crystal  symmetry  case  lab value  functional  remark  result
C$_6$H$_8$N$_2$O$_2$  P2$_1$/c  -  -  HSE06+D3(BJ)  without LO-TO splitting  top optical phonon 3219 cm⁻¹
Pt$_4$Cs$_2$SeS$_5$  Cm  -  -  r2SCAN  -  volume 26.5 Å³ per atom
C14H14Cl2HgN2O  P-1  at 3 GPa  C14H14Cl2HgN2O (P-1) at ambient pressure: volume 11.55 Å³/atom (293 K, diffraction)  LDA  -  volume 8.8 Å³ per atom
Si2C3  Imma  +2.4% biaxial strain in the (010) plane  -  rVV10  -  volume 12.0 Å³ per atom
CrO2  R3m  -  CrO2 (P42/mnm): bulk modulus 235 GPa (powder, high-pressure X-ray diffraction)  rev-vdW-DF2  -  bulk modulus 101 GPa
GaNiSc  P$\bar{6}$2m  +3% uniaxial strain along [1-100]  -  PET-OMat-S (machine-learned potential)  -  energy relative to the unstrained cell 5.126 meV/atom; uniaxial stress, positive in tension 3.618 GPa
RbCsAs$_2$O$_5$  P1  -  -  r2SCAN  doubtful: it includes the strain energy of another functional's geometry  energy of formation -1.60 eV per atom
SnHgEuSe$_4$  Ama2  -  -  PBE+U  -  net moment 1.00 μB per atom
CoMnGe  I4mm  -  CoMnGe (hexagonal Ni2In-type, P63/mmc): ordered moment 2.4 μB (for Mn, NMR)  PBEsol+SOC  -  density of states within about 0.2 eV of the Fermi level 0.747 states/eV per atom; largest spin moment on one atom 2.114 μB; largest orbital moment on one atom, in size 0.025 μB
Ni$_2$Pt$_3$CoSi$_3$  Imm2  -  -  LDA  -  density of states within about 0.2 eV of the Fermi level 0.681 states/eV per atom
SnCoIrMn  F$\bar{4}$3m  -  -  HSE12s  -  density of states within about 0.2 eV of the Fermi level 0.358 states/eV per atom; spin polarisation near the Fermi level -8.58 %; shear modulus (Hill average) 67.34 GPa; Young's modulus (Hill average) 174.9 GPa; elastic constant C11 194.9 GPa; elastic constant C12 119.7 GPa
MnRbSb  P4/nmm  -  -  HSE06  -  mean electron mass 0.28 electron masses